1. Pb2HgS2Cl2 (space group C2/m), +3% (001) biaxial strain: PBEsol (remark: doubtful: it relaxed to a cell whose proportions differ from the given one's by over 8%) volume per atom 29.5 Å³ per atom
2. FeNi5 (space group P4/mmm), +3% (001) biaxial strain: PET-OMat-S (machine-learned potential) volume per atom 11.2 Å³ per atom
3. HfRhIn5 (space group P4/mmm): r2SCAN volume per atom 21.5 Å³ per atom
4. IrGe2 (space group C2/m): MACE-MPA-0 (machine-learned potential) volume per atom 16.9 Å³ per atom
5. C3H9In (space group P4_2/n), at 4.5 GPa: rVV10 volume per atom 8.0 Å³ per atom [lab value: C3H9In (P42/n) at ambient pressure: volume = 10.27 Å³/atom (100 K, diffraction)]
6. NbRuCoPt (space group Pmmm), +1.5% biaxial strain in the (001) plane: r2SCAN volume per atom 14.2 Å³ per atom
7. C6N4 (space group P21/c), at 6 GPa: r2SCAN+D3(BJ) volume per atom 11.7 Å³ per atom
8. CrPt5 (space group Pm): HSE06 (remark: doubtful: this method may have relaxed the cell to another structure than the given one) volume per atom 15.2 Å³ per atom
9. Nb2Sn3Ge (space group Fdd2): PBEsol volume per atom 20.9 Å³ per atom
10. AcInOSe2 (space group P4/nmm): MACE-MPA-0 (machine-learned potential) volume per atom 24.6 Å³ per atom
11. Zn3CuS4 (space group P-43m), +3% uniaxial deformation along [111]: SevenNet-0 (machine-learned potential) volume per atom 20.0 Å³ per atom
12. C10HgMn2O10 (space group P-1): r2SCAN+rVV10 volume per atom 14.7 Å³ per atom [lab value: volume = 16.19 Å³/atom (diffraction)]
13. CuSi (space group P6_3/mmc): PBEsol volume per atom 16.6 Å³ per atom
14. TlSe-type InGaSe2 (space group I4/mcm), at 1 GPa: N12 volume per atom 24.3 Å³ per atom
15. MnFeIr2Co2In2 (space group I222): SevenNet-0 (machine-learned potential) volume per atom 14.6 Å³ per atom
16. Ti4PtS10 (space group C2/m): r2SCAN+rVV10 volume per atom 19.3 Å³ per atom
17. PbCuF4 (space group C2/m): PBEsol volume per atom 15.2 Å³ per atom
18. Co8InGaAl6 (space group Fmmm): PBEsol volume per atom 11.7 Å³ per atom
19. CrMn3Ni2 (space group Amm2), at 4 GPa: PBEsol volume per atom 10.3 Å³ per atom
20. Al6AsP5 (space group Cm), +2% uniaxial deformation along [001]: PET-MAD-S 1.6 (machine-learned potential) volume per atom 21.1 Å³ per atom
21. Ti4VC2N3 (space group R3m): GFN1-xTB (tight binding) volume per atom 9.0 Å³ per atom
22. TiZrVTe6 (space group Cm): rVV10 volume per atom 28.8 Å³ per atom
23. Cu3Al5 (space group C2/m), at 8 GPa: SevenNet-0 (machine-learned potential) volume per atom 13.3 Å³ per atom
24. Pt2Pd3 (space group I4/mmm): MACE-MPA-0 (machine-learned potential) volume per atom 15.5 Å³ per atom